{"formula": "orthorhombic ordered Mg₀.₅Zn₀.₅Te", "sg": "Pmc2₁, no. 26", "xc": "r²SCAN and r²SCAN+rVV10", "largest linear electro-optic coefficient [pm/V]": 2.72, "largest EO figure of merit n³r [pm/V]": 42.4, "largest electro-optic n³r normalised to the permittivity along the field [pm/V]": 4.79}
{"formula": "monoclinic Y₂CuP₂O", "sg": "C2/m, no. 12", "case": "evaluated at temperature T = 300 K", "xc": "DFT-r2SCAN", "median v_g (heat carriers, lowest-κ direction) [km/s]": 2.0, "median lifetime of heat-carrying phonons along the direction of lowest thermal conductivity [ps]": 14}
{"formula": "bcc elemental potassium", "experimental value": "plasma energy = 3.94 eV (from optical plasma edge, core polarisation neglected), electron–phonon coupling constant = 0.11 (point-contact (transport-like) lambda, free-electron model, point-contact spectroscopy)", "xc": "DFT-r2SCAN", "ω_p [eV]": 4.2, "RMS Fermi speed [×10⁶ m/s]": 0.84, "total DOS at the Fermi level (both spins) [per eV per atom]": 0.74, "electron-phonon interaction constant λ_el-ph": 0.11, "transport e-ph coupling strength (λ_tr)": 0.05, "phonon energy at which the cumulative transport electron-phonon coupling reaches half its total [meV]": 8.5}
{"formula": "arsenopyrite-type FeAsTe", "xc": "DFT-r2SCAN", "binding energy E_b of the Frohlich hole polaron [meV]": 12, "electron polaron binding energy (Fröhlich model) [meV]": 16}
{"formula": "orthorhombic Sc₂TeSe₂", "sg": "Immm, no. 71", "case": "evaluated at temperature T = 300 K", "xc": "r²SCAN+rVV10", "intragranular κ_lat along the a axis (grain size 100 nm) [W/(m·K)]": 4.4, "intragrain lattice thermal conductivity along b for a grain size of 100 nm [W/(m·K)]": 5.2, "single-grain lattice thermal conductivity κ_l (c axis, 100 nm grain) [W/(m·K)]": 2.4}
{"formula": "monoclinic GaV₂O₅", "sg": "C2/c, no. 15", "xc": "r²SCAN+U", "remark": "without LO-TO splitting", "highest optical phonon frequency at Γ [cm^-1]": 888}
{"formula": "Na4SnO3", "sg": "Cc", "xc": "DFT-r2SCAN", "remark": "signs depend on the cell's orientation", "piezoelectric constant e11 [C m⁻²]": -0.27, "piezoelectric constant e12 [C m⁻²]": -0.02, "piezoelectric constant e13 [C m⁻²]": -0.20, "piezoelectric constant e15 [C m⁻²]": 0.16, "piezoelectric constant e24 [C m⁻²]": 0.15, "piezoelectric constant e26 [C m⁻²]": 0.03}
{"formula": "monoclinic Lu₁₅YO₂₄", "sg": "C2, no. 5", "xc": "DFT-r2SCAN", "stiffness matrix element C44 [GPa]": 83.4, "stiffness matrix element C55 [GPa]": 62.9, "stiffness matrix element C66 [GPa]": 81.4, "stiffness matrix element C15 [GPa]": -0.1, "stiffness matrix element C25 [GPa]": 0.0, "stiffness matrix element C35 [GPa]": 0.0}
{"formula": "Pt3CrO8", "sg": "P63mc", "case": "at 300 K", "xc": "DFT-r2SCAN", "lattice thermal conductivity (κ_l) along [100] [W/(m·K)]": 45, "κ_L along b [W/(m·K)]": 45, "κ_L along c [W/(m·K)]": 23}
{"formula": "rhombohedral scandium trichloride (ScCl₃)", "sg": "R3̄, no. 148", "case": "holes", "xc": "HSE06 + SOC", "maximum S²σ/τ at room temperature [×10¹⁰ W/(m K² s)]": 8.4, "maximum S²σ/τ at 600 K [×10¹⁰ W/(m K² s)]": 18, "maximum S²σ/τ at 900 K [×10¹⁰ W/(m K² s)]": 26}
{"formula": "trigonal lithium hexathiohypodiphosphate (Li₄P₂S₆)", "sg": "P3̄m1, no. 164", "xc": "DFT-r2SCAN", "optical dielectric constant": 4.95, "ionic dielectric constant ε_ion": 5.64, "refractive index (RI)": 2.22, "optical anisotropy Δn": 0.209, "sub-gap reflectivity R": 0.144, "electronic contribution to the polarizability [Å³ per formula unit]": 28.7}
{"formula": "monoclinic Ca₅GeSe₆", "sg": "C2/m, no. 12", "xc": "r²SCAN+rVV10", "mean force-constant self-term for Ca [N/m]": 81, "mean force-constant self-term for Ge [N/m]": 39, "mean force-constant self-term for Se [N/m]": 82}
{"formula": "YCuS2", "sg": "Pnma", "case": "holes", "xc": "r²SCAN + SOC", "thermopower at room temperature for a doping level of 1e+18 cm⁻³ [μV/K]": 538, "thermopower at room temperature for a doping level of 1e+19 cm⁻³ [μV/K]": 344, "thermopower at room temperature for a doping level of 1e+20 cm⁻³ [μV/K]": 184, "thermopower at room temperature for a doping level of 1e+21 cm⁻³ [μV/K]": 87}
{"formula": "cubic ZrTi₇N₈", "sg": "Fm3̄m, no. 225", "xc": "DFT-r2SCAN", "superconducting gap parameter Δ [meV]": 2.1, "relative variation of the superconducting energy gap Δ [%]": 35, "London magnetic penetration depth [nm]": 37, "coherence length in the superconducting state [nm]": 38, "electronic heat capacity coefficient renormalised by electron-phonon coupling [mJ/(K² mol of formula units)]": 28, "total DOS at the Fermi level (both spins) [per eV per atom]": 0.41}
{"formula": "orthorhombic Ca₃GeSe₄", "sg": "Pmm2, no. 25", "xc": "r²SCAN+rVV10", "vibrational free energy at 50 K [meV per atom]": 26, "vibrational free energy at 100 K [meV per atom]": 21, "vibrational free energy at 200 K [meV per atom]": 0.0, "vibrational free energy at 298 K [meV per atom]": -34, "vibrational free energy at 600 K [meV per atom]": -179, "vibrational free energy at 1000 K [meV per atom]": -431}
{"formula": "orthorhombic dilithium metasilicate (Li₂SiO₃)", "sg": "Cmc2₁, no. 36", "experimental value": "static permittivity = 6.7 (1 kHz to 10 MHz)", "xc": "DFT-r2SCAN", "ε_s": 6.0}
{"formula": "rhombohedral Ca₃YRhO₆", "sg": "R3̄c, no. 167", "case": "evaluated at temperature T = 300 K", "xc": "DFT-r2SCAN", "lattice thermal conductivity (κ_l) along [100] [W/(m·K)]": 2.6, "κ_L along b [W/(m·K)]": 2.6, "κ_L along c [W/(m·K)]": 5.4}
{"formula": "trigonal SrSbAsO₆", "sg": "P312, no. 149", "case": "evaluated at temperature T = 600 K", "xc": "DFT-r2SCAN", "phonon thermal conductivity (κ_ph) [W/(m·K)]": 4.6, "isotopically pure lattice thermal conductivity [W/(m·K)]": 4.6, "κ_ph with boundary scattering for 100 nm grains [W/(m·K)]": 3.7, "phonon thermal diffusivity [mm²/s]": 1.7, "volumetric heat capacity at constant volume [MJ/(m³ K)]": 2.79, "heat-capacity-weighted anharmonic linewidth (% of frequency)": 2.2}
{"formula": "orthorhombic magnesium heptaboride (MgB₇)", "sg": "Imma, no. 74", "experimental value": "volume = 7.95 Å³/atom (293 K, diffraction)", "xc": "DFT-r2SCAN", "average volume per atom [Å3/atom]": 7.9}
{"formula": "triclinic Zr₂MoO₆", "sg": "P1̄, no. 2", "xc": "r²SCAN+U and HSE06", "highest polar longitudinal optical phonon frequency [cm^-1]": 781}
{"formula": "tetragonal Sr₃Cu₂Sc₂O₅S₂", "sg": "I4/mmm, no. 139", "xc": "DFT-r2SCAN", "ε_s": 45.8}
{"formula": "2H-niobium(IV) selenide", "sg": "P6₃/mmc, no. 194", "experimental value": "band gap = 0 eV (a metal, no gap)", "xc": "r²SCAN+rVV10", "computed bandgap [eV]": 0.00}
{"formula": "hexagonal RbGd₃F₁₀", "sg": "P6₃mc, no. 186", "experimental value": "volume = 14.73 Å³/atom (293 K, diffraction)", "xc": "DFT-r2SCAN", "average volume per atom [Å3/atom]": 14.6}
{"formula": "monoclinic bismuth disulfide (BiS₂)", "sg": "C2/m, no. 12", "case": "holes", "xc": "HSE06 + SOC", "thermopower at 900 K for a doping level of 1e+18 cm⁻³ [μV/K]": 693, "thermopower at 900 K for a doping level of 1e+19 cm⁻³ [μV/K]": 501, "thermopower at 900 K for a doping level of 1e+20 cm⁻³ [μV/K]": 306, "thermopower at 900 K for a doping level of 1e+21 cm⁻³ [μV/K]": 127}